First-principles data

We ran rigid-ion Morse (force field) on Ba1 Mg2 O3 (space group Immm) and found that its volume is 13.3 Å³ per atom. We ran GGA-PBEsol on chalcopyrite CuBS₂ ((110) in-plane biaxial strain of +2%) and found that its volume is 14.2 Å³ per atom. When Ag1 In1 Ti3 Zr3 (space group R3) is calculated with GGA-PBEsol, the volume is 18.9 Å³ per atom. When Ir1 K1 S2 (space group P-3m1) is calculated with r²SCAN, the volume is 20.3 Å³ per atom. When hexagonal zirconium monoxide is calculated with DFT-LDA, the volume is 12.4 Å³ per atom. In experiments on ZrO (Fm-3m), the volume is 12.33 Å³/atom (diffraction). When Cd1 In1 Rh2 (space group P4/mmm) is calculated with SCAN+rVV10, the volume is 16.0 Å³ per atom. When L-Mg₂NF (pressure: 5 GPa) is calculated with r²SCAN, the volume is 10.4 Å³ per atom. In the lab, Mg2NF (I41/amd) at ambient pressure shows a volume of 11.00 Å³/atom (diffraction). We ran r²SCAN on BaCaSn (space group P-1) and found that its volume is 40.1 Å³ per atom.